How well do first-principles methods describe Ni2TlSe2 (I4/mmm)?

### Lattice constant a
| source | value | notes |
|---|---|---|
| r2SCAN | 3.877 Å | calculated |
| PBEsol | 3.809 Å | calculated |
| PBE | 3.91 Å | calculated |
| experiment | 3.87 Å | ThCr2Si2-type tetragonal, 300 K, powder XRD |
| experiment | 3.866 Å | diffraction |

### Debye temperature
| source | value | notes |
|---|---|---|
| r2SCAN | 197 K | calculated |
| experiment | 175 K | single crystal, calorimetric, T^3 term of normal-state heat capacity below 4 K |

### Plasma energy
| source | value | notes |
|---|---|---|
| PBE | 3.814 eV | calculated |
| PBEsol | 4.066 eV | calculated |
| r2SCAN | 2.64 eV | calculated |
| r2SCAN, from the optical spectrum | 2.67 eV | calculated |
| experiment | 4.51 eV | roughly, in the basal plane, with narrow and broad Drude terms together, at 300 K, by optical reflectance, on a single crystal |

### Lattice constant c
| source | value | notes |
|---|---|---|
| r2SCAN | 13.37 Å | calculated |
| PBE | 13.5 Å | calculated |
| PBEsol | 13.16 Å | calculated |
| experiment | 13.41 Å | diffraction |
| experiment | 13.413 Å | diffraction |
| experiment | 13.43 Å | ThCr2Si2-type tetragonal, 300 K, powder XRD |

### Volume
| source | value | notes |
|---|---|---|
| PBEsol | 19.08 Å³/atom | calculated |
| LDA | 18.63 Å³/atom | calculated |
| r2SCAN+rVV10 | 19.68 Å³/atom | calculated |
| PBE | 20.6 Å³/atom | calculated |
| SevenNet-l3i5 (machine-learned potential) | 20.21 Å³/atom | calculated |
| r2SCAN | 20.22 Å³/atom | calculated |
| MACE-MPA-0 (machine-learned potential) | 20.21 Å³/atom | calculated |
| PET-OMAD-S (machine-learned potential) | 19.01 Å³/atom | calculated |
| WC | 19.15 Å³/atom | calculated |
| experiment | 20.04 Å³/atom | diffraction |
| experiment | 20.28 Å³/atom | diffraction |

### Band gap
| source | value | notes |
|---|---|---|
| LAK | 0.00 eV | calculated |
| HSE06 | 0.00 eV | calculated |
| revTPSS | 0.00 eV | calculated |
| AM05 | 0.00 eV | calculated |
| r2SCAN+rVV10 | 0.00 eV | calculated |
| PBE | 0.00 eV | calculated |
| r2SCAN | 0.00 eV | calculated |
| WC | 0.00 eV | calculated |
| LDA | 0.00 eV | calculated |
| PBEsol | 0.00 eV | calculated |
| rVV10 | 0.00 eV | calculated |
| experiment | 0 eV | metallic, no gap |